Calculated properties

Task: estimate the HSE06+D3 result for InBr3 (C2/m).
Answer: mean nearest-neighbour (NN) distance of bromine for a coordination number of 2 2.689 Å

Task: estimate the evGW0@r²SCAN result for B1 Cu2 In1 Se4 (I-4, No. 82).
Answer: calculated Eg 1.5 eV

Task: estimate the r2SCAN meta-GGA result for PtGe2 (Pnnm) (+1.2% uniaxial strain along [001]).
Answer: maximum first-shell bond length around germanium 2.542 Å and average strain perpendicular to the loading direction -0.302 %

Task: estimate the PET-MAD-S 1.6 (machine-learned potential) result for S1 Se2 Sn1 Te1 Zn3 (Cm, No. 8).
Answer: V/N 25 A^3/atom

Q: What does rMS-RPBEl give for zinc-blende GaN (F-43m) (-0.8% biaxial strain in the (001) plane)?
A: The V/N is 11 A^3/atom.
Experimentally, unstrained GaN (P63mc) has a volume of 11.52 Å³/atom (diffraction).

Task: estimate the AK13 result for ordered In0.5Ga0.375Al0.125As (P-4m2, No. 115).
Answer: conduction-band effective mass 0.08 mₑ

Task: estimate the DSH result for CsAcSeTe (R3m) (-1.6% uniaxial strain along [0001]).
Answer: calculated Eg 3.4 eV

Task: estimate the DFT (PBEsol) result for Cu1 Mg5 (P-62m, No. 189).
Answer: electronic density of states near the Fermi level (within about 0.2 eV) 0.283 states/eV per atom, direction-averaged Drude plasma frequency 6.213 eV, intraband plasma frequency ωp (E ∥ ab) 5.951 eV, free-carrier plasma energy in the c direction 6.708 eV, ρ × λ (directional average) 13.18 10⁻¹⁶ Ω m² and in-plane ρλ product 14.12 10⁻¹⁶ Ω m²

Task: estimate the DFT-LDA result for VTaCSe2 (P3m1).
Answer: E_form -0.8 eV atom⁻¹

Task: estimate the DFT-LDA result for B1 Se1 (R-3m, No. 166) (-0.8% biaxial strain in the (0001) plane).
Answer: E_strain 1.976 meV/atom and average of the two in-plane principal stresses (tension taken as positive) -2.419 GPa

Q: What does DFT (PBEsol) give for S1 Sc2 (P-3m1, No. 164)?
A: The V/N is 20 A^3/atom.

Task: estimate the r²SCAN+SOC result for Ag1 Cu5 (P4/mmm, No. 123) (-1.5% uniaxial strain along [110]).
Answer: electronic density of states near the Fermi level (within about 0.2 eV) 0.286 states/eV per atom